Computed values

When Ba₄AlFeNb₂O₁₂ (Amm2) (+4.5% strain applied along the [010] axis) is calculated with PBEsol+U, the largest local magnetic moment (spin contribution) is 4.215 μ_B.

When Na₂La₂O₃Se (Imm2) is calculated with PBE, the volume per atom is 22.1 A^3/atom.

When AgTaO3 (Pm-3m) is calculated with PBE (remark: without LO-TO splitting), the highest optical phonon frequency at Γ is 526 1/cm.

When a two-dimensional crystal of Ga₂SeS is calculated with PBE, the lattice parameter a is 3.720 angstrom, the b is 6.435 angstrom, the average nearest-neighbor distance is 2.395 angstrom, the z_max − z_min of the atomic positions is 4.916 angstrom, the min. Se–1NN distance is 2.478 angstrom and the maximum distance from Se to its first-shell neighbors is 2.490 angstrom.

We ran r2SCAN on rocksalt ZrN and found that its electronic DOS in a window of about ±0.2 eV centered on the Fermi energy is 0.323 states/eV per atom and its average band velocity magnitude at E_F is 10.49 10⁵ m/s.

We ran SCAN on Y₂Zn₁₇ (R-3m) and found that its electronic DOS in a window of about ±0.4 eV centered on the Fermi energy is 0.209 states/eV per atom.

When cubic HfO₂ is calculated with PBEsol, the heat of formation is -3.58 eV atom⁻¹. When HfO2 (phase not stated) is measured, the formation enthalpy is -1120 kJ/mol (298 K).

When Na3HF2 (C2/m) (+1.6% uniaxial strain along [100]) is calculated with PBE, the volume per atom is 13.4 A^3/atom.

When pyrolusite (MnO₂) ((001) plane strained biaxially by -1.2%) is calculated with PBEsol, the magnetization M is 0.00 Bohr magnetons per atom.

We ran PBEsol on TiVO₄ (Cmmm) ((100) plane strained biaxially by -0.8%) and found that its electronic DOS in a window of about ±0.2 eV centered on the Fermi energy is 0.448 states/eV per atom, its spin polarization near E_F is 96.09 %, its largest local magnetic moment (spin contribution) is 0.727 μ_B, its strain-induced change in total energy is 2.536 meV/atom and its mean biaxial stress (tension positive) is -5.030 GPa.

When MgSnSeTe (R3m) is calculated with LDA (remark: doubtful: it includes the strain energy of another functional's geometry), the heat of formation is -0.63 eV atom⁻¹.

When Cd₂SeTe (P-4m2) is calculated with PBE, the heat of formation is -0.53 eV atom⁻¹.

We ran MACE-MPA-0 (machine-learned potential) on cubic perovskite BaNbO₃ (Pm-3m) ((001) plane strained biaxially by -2%) and found that its volume per atom is 13.9 A^3/atom. Experimentally, unstrained BaNbO3 (Pm-3m) has a volume of 13.18 Å³/atom (diffraction).

We ran PBEsol on Ta₃NbO₁₀ (Pm) and found that its min. Ta–1NN distance is 1.879 angstrom and its maximum distance from Ta to its first-shell neighbors is 2.202 angstrom.

When SiGe (Imm2) (under biaxial strain of +2% in the (001) plane, other dimensions fixed) is calculated with SCAN, the calculated energy band gap is 0.24 eV. When Si0.5Ge0.5 (alloy, amorphous) is measured, the optical gap is 1.43 eV (film, hydrogenated a-Si,Ge:H, about 50 at.% Ge, magnetron sputtered, Tauc plot).

When HfMoN₂ (P6₃/mmc) (under 4 GPa) is calculated with PBEsol, the calculated energy band gap is 0.00 eV.